Computed values

PBEsol run on MgO (Fm-3m), +3% biaxial strain in the (111) plane finished: volume per atom = 10 Å³/atom [expt.: unstrained MgO (Fm-3m): volume 9.34 Å³/atom (diffraction)]
PET-MAD-S 1.6 (machine-learned potential) run on Sn4S7Se (R3m), -1.6% biaxial strain in the (10-10) plane finished: volume per atom = 23 Å³/atom
PBEsol run on HfPbCSn (P3m1) finished: volume per atom = 21 Å³/atom
PBE run on B2 MoW (Pm-3m) finished: volume per atom = 16 Å³/atom
PET-MAD-S 1.6 (machine-learned potential) run on alpha-Al2S3, +2% biaxial strain in the (0001) plane finished: volume per atom = 22 Å³/atom
AM05 run on rock salt ScN (Fm-3m) finished: volume per atom = 11 Å³/atom [expt.: volume 10.94 Å³/atom (diffraction)]
MACE-MPA-0 (machine-learned potential) run on Al4PtCoCu2 (Cmmm), +1% biaxial strain in the (100) plane (remark: doubtful: it relaxed to a cell whose proportions differ from the given one's by over 8%) finished: volume per atom = 13 Å³/atom
PET-OMat-S (machine-learned potential) run on W6CdSiSe6 (P-6) finished: volume per atom = 20 Å³/atom
PBE run on Sn7C (P-43m), -3% biaxial strain in the (001) plane finished: volume per atom = 30 Å³/atom
PBEsol run on HgCdAsI (R3m), +1.5% biaxial strain in the (11-20) plane finished: volume per atom = 34 Å³/atom
PBE+D3(BJ) run on GaSe (P-6m2) finished: volume per atom = 24 Å³/atom [expt.: volume 24.14 Å³/atom (diffraction)]
PET-MAD-S 1.6+D3(BJ) (machine-learned potential) run on 3R-InSe, +1.5% uniaxial strain along [11-20] finished: volume per atom = 29 Å³/atom
PET-OMat-S+D3(BJ) (machine-learned potential) run on β-GaN finished: volume per atom = 12 Å³/atom [expt.: GaN (P63mc): volume 11.52 Å³/atom (diffraction)]
MACE-MPA-0 (machine-learned potential) run on Co3HfP2 (P6/mmm) finished: volume per atom = 12 Å³/atom
PW91 run on ZnMn (Pm-3m) finished: volume per atom = 13 Å³/atom [expt.: volume 14.47 Å³/atom (diffraction)]
PBEsol+U run on TiZr2HfO8 (P2), P2 order with 25% unlike pairs finished: volume per atom = 14 Å³/atom
LDA run on tiemannite (HgSe) finished: volume per atom = 28 Å³/atom [expt.: volume 28.07 Å³/atom (diffraction)]
r2SCAN+rVV10 run on TaNb2TiC4 (P2/m), +2.4% uniaxial strain along [010] finished: volume per atom = 11 Å³/atom
PET-OMat-S (machine-learned potential) run on cubic perovskite NbSrO3 (Pm-3m), -1% uniaxial strain along [001] finished: volume per atom = 14 Å³/atom [expt.: unstrained NbSrO3 (Pnma): volume 13.07 Å³/atom (diffraction)]
PET-OMat-S (machine-learned potential) run on FeNi (P4/nmm), started as P4/nmm finished: volume per atom = 11 Å³/atom [expt.: FeNi (P4/mmm): volume 11.49 Å³/atom (diffraction)]
MACE-MPA-0 (machine-learned potential) run on Al2GaAsSb2 (P3m1) finished: volume per atom = 27 Å³/atom
MACE-MPA-0 (machine-learned potential) run on Mg2CdZnO4 (P4/mmm), +2% biaxial strain in the (110) plane finished: volume per atom = 11 Å³/atom
PBE run on Al3InB2N6 (P3m1) finished: volume per atom = 10 Å³/atom
SevenNet-l3i5 (machine-learned potential) run on Al3InO6 (Cm), +0.8% biaxial strain in the (001) plane finished: volume per atom = 11 Å³/atom